crystal; space group; system; method; remark; cell volume per atom [Å³/atom]; lab value
SnIBr2; C2/m, No. 12; -; r2SCAN+D3(BJ); -; 42.9; -
NbRh4Al5; P4/mmm, No. 123; -; LDA; -; 13.5; -
PbH3Br; Cmc21, No. 36; 7.5 GPa; PET-OMat-S+D3(BJ) (machine-learned potential); -; 14.3; -
BaTiSn2O6; P4mm, No. 99; -; OFR2; doubtful: it relaxed to a cell whose proportions differ from the given one's by over 8%; 13.7; -
Cu3AuSn6; R-3m, No. 166; -; HISS; -; 21.5; -
WAs2; C2/m, No. 12; +1.6% isotropic strain within the (001) plane; PET-OMAD-S (machine-learned potential); -; 17.1; -
V2GaSi; P63/mmc, No. 194; -; r²SCAN; -; 15.0; -
stannite Cu2ZnGeSe4; I-42m, No. 121; uniaxially strained by +1% along [110]; PET-OMAD-S (machine-learned potential); -; 21.5; unstrained Cu2ZnGeSe4 (I-42m): volume 21.73 Å³/atom (diffraction)
LaNbO4; I41/amd, No. 141; -; SevenNet-l3i5+D3(BJ) (machine-learned potential); -; 16.6; LaNbO4 (C2/c): volume 13.95 Å³/atom (diffraction)
Sc2PdCu2; I4/mmm, No. 139; -; HSE; -; 16.4; -
FeCoPt2Ni2; P-6m2; at 2 GPa; EAM (force field); -; 11.7; -
ScPb2TaO6; I4/m; -; GGA-PBEsol; -; 13.2; -